DFT results

MACE-MPA-0 (machine-learned potential) predicts that tetragonal Zn2MnMgN in P4/mmm (remark: not the ground state) has a ΔEf of 0.06 eV atom⁻¹.
HISS+SOC predicts that tetragonal Tl3K2 in I4/mmm has a calculated bandgap energy of 0.00 eV.
r2SCAN+rVV10 predicts that rhombohedral Sn4Te3SeH4I4 in R3m (remark: doubtful: the gap is so narrow that the bands may be inverted) has an average electron effective mass of 0.50 mₑ.
MACE-MPA-0 (machine-learned potential) predicts that tetragonal SnCdBeO4 in I-4 has an average volume per atom of 13.9 A^3/atom.
MACE-MPA-0 (machine-learned potential) gives monoclinic CaSr2O2I2 in C2/m a lowest zone-center optical phonon frequency (negative if imaginary) of 53.27 cm⁻¹.
HSE06 predicts that Fe6InGe in P4/mmm (+1.5% shear strain between [110] and [001]) (remark: doubtful: it relaxed to a cell whose proportions differ from the given one's by over 8%) has a net magnetic moment μ of 2.22 μ_B/atom.
PBEsol predicts that monoclinic HgAg2SiSTe3 in Cm has a ΔEf of -0.13 eV atom⁻¹.
HSE06 gives monoclinic ZrIn2Se3 in P21/m (under biaxial strain of +2.4% in the (010) plane, other dimensions fixed) a calculated smallest direct gap of 0.585 eV.
N12-SX gives PbMgSnS3 in P3m1 a calculated smallest direct gap of 1.038 eV.
MACE-MPA-0 (machine-learned potential) gives monoclinic Cu2Ag3Co2 in C2/m a lowest zone-center optical phonon frequency (negative if imaginary) of 93.92 cm⁻¹.
PBEsol gives rhombohedral CrV2TiN4 in R3m (cell parameters taken from TiNb2CrN4) (remark: doubtful) a mean nearest-neighbor separation of 2.093 Å and a V-site bond length averaged over the 6 nearest neighbours of 2.133 Å.
r2SCAN+rVV10 predicts that monoclinic Pt6TeSe7 in Cm has a ΔEf of -0.38 eV atom⁻¹.
PBEsol predicts that tetragonal Al3CuCo in I4mm (cell parameters taken from RuCuAl3) has a net magnetic moment μ of 0.04 μ_B/atom.
HISS+SOC predicts that rhombohedral Bi6AgCo in R-3 (cell parameters taken from CoAgSn6) has a calculated bandgap energy of 0.00 eV.
AM05 gives trigonal CdCuNaS2 in P3m1 (P = 4.5 GPa) a calculated smallest direct gap of 0.289 eV.
In experiments on Ag2Mo2O7 (P-1), the band gap is 2.63 eV (diffuse reflectance). HSE06 gives Ag2Mo2O7 in P-1 a calculated bandgap energy of 3.45 eV.
r2SCAN+rVV10 predicts that monoclinic PtSnSe4 in C2/m has an optical absorption threshold at 10 per micron of 1.450 eV, a reflectance (589 nm) of 42.45 %, a RI at 589 nm of 3.960, a k (589 nm) of 1.710, a RI at 193 nm of 1.881 and a k (193 nm) of 2.147.
PBEsol gives orthorhombic FeNb2Ta3 in Cmmm (FM) a ΔEf of -0.01 eV atom⁻¹.
PBEsol predicts that hexagonal Co7Ag in P-6m2 has an average volume per atom of 11.2 A^3/atom.
r2SCAN+D3(BJ) predicts that AlGaS2Se in Cmc21 (+1.6% biaxial strain in the (010) plane, other dimensions held) has a hole effective mass mh* harmonically averaged over directions of 0.781 mₑ, a total energy per atom referenced to zero strain of 5.528 meV atom⁻¹ and a mean in-plane normal stress in the tension-positive convention of 2.736 GPa.
PBEsol gives monoclinic LiCsTeBr4Cl2 in C2 a calculated bandgap energy of 2.66 eV.
In experiments on C2H9N4O4P (Cc) at ambient pressure, the volume is 9.31 Å³/atom (293 K, diffraction). r2SCAN+D3(BJ) predicts that monoclinic C2H9N4O4P in Cc (P = 3 GPa) has an average volume per atom of 7.9 A^3/atom.
HISS predicts that monoclinic C4H10 in P21/c (P = 2 GPa) has a calculated bandgap energy of 9.63 eV.
HISS gives VCo3 in P63/mmc (-1% biaxial strain in the (10-10) plane) a density of states within about 0.4 eV of the Fermi energy of 0.274 states/eV per atom.
PBEsol predicts that orthorhombic Ta3N5 in Cmcm (+1.5% uniaxial deformation along [100]) has an average electron effective mass of 0.38 mₑ.
Experiment gives unstrained CuLa2O4 (Cmce) a volume of 13.63 Å³/atom (diffraction). PBEsol gives orthorhombic CuLa2O4 in Cmce (-1.5% uniaxial deformation along [010]) an average volume per atom of 13.3 A^3/atom.
LDA predicts that BaSrGeS4 in P21/m (-0.8% uniaxial strain along [100]) has a calculated smallest direct gap of 2.510 eV.
LDA predicts that rhombohedral V2CAs2 in R-3m (biaxially strained by +1.5% in the (0001) plane) has a density of states within about 0.2 eV of the Fermi energy of 0.647 states/eV per atom.
HSE06+D3(BJ) gives AuNCO in R-3 a calculated smallest direct gap of 3.000 eV.
Experimentally, Ba2CuSi2O7 (P-421m) at ambient pressure has a volume of 15.19 Å³/atom (diffraction). PBEsol gives Ba2CuSi2O7 in P-421m (at 6 GPa) an average volume per atom of 14.2 A^3/atom.
sX-LDA gives rhombohedral Ga2TeS in R3m (-1% uniaxial deformation along [1-100]) a calculated smallest direct gap of 1.044 eV.
TPSS gives tetragonal W7Ta in P4/mmm an average volume per atom of 15.9 A^3/atom.